Computed values

formula  symmetry  method  result  measured
orthorhombic Sr3GeS4  Pmn2_1, No. 31  HSE06 hybrid DFT  computed smallest direct gap 2.77 eV; computed energy gap including spin-orbit interaction 2.76 eV  -
monoclinic InGaO3  C2/m, No. 12  HSE06 hybrid DFT  computed smallest direct gap 3.49 eV  band gap 3.3 eV (β-Ga2O3 type, approximate)
Ag16Cd8PdSi7O32  P1  HSE06 hybrid DFT  computed smallest direct gap 1.28 eV  -
hexagonal Mg2Sn3O8  P6_3mc, No. 186  HSE06 hybrid DFT  computed smallest direct gap 4.03 eV; computed energy gap including spin-orbit interaction 4.03 eV; theoretical density 5.62 g cm⁻³; ΔE vs. competing phases 64 meV/atom  -
trigonal cesium arsenic bromide  P-3m1, No. 164  r2SCANh  computed smallest direct gap 2.71 eV; computed energy gap including spin-orbit interaction 2.67 eV; theoretical density 4.25 g cm⁻³; ΔE vs. competing phases -35 meV/atom  -
orthorhombic gadolinium hydride oxide  Pnma, No. 62  HSE06 hybrid DFT  computed smallest direct gap 4.47 eV; computed energy gap including spin-orbit interaction 3.84 eV  -
hexagonal ZnMoN2  P6_3mc, No. 186  r2SCAN meta-GGA  computed smallest direct gap 1.47 eV; computed energy gap including spin-orbit interaction 0.06 eV  -
orthorhombic La3GaOS5  Pnma, No. 62  HSE06 hybrid DFT  computed smallest direct gap 2.01 eV; computed energy gap including spin-orbit interaction 1.99 eV  band gap 2.3 eV (diffuse reflectance)